Calculated properties

Compound & Symmetry & Theory & Volume [Å³ per atom] & experiment \\
\hline
BaSn$_{3}$ & P6$_{3}$/mmc, no. 194 & DFT-r2SCAN & 32.5 & volume 30.93 Å³/atom (120 K, diffraction) \\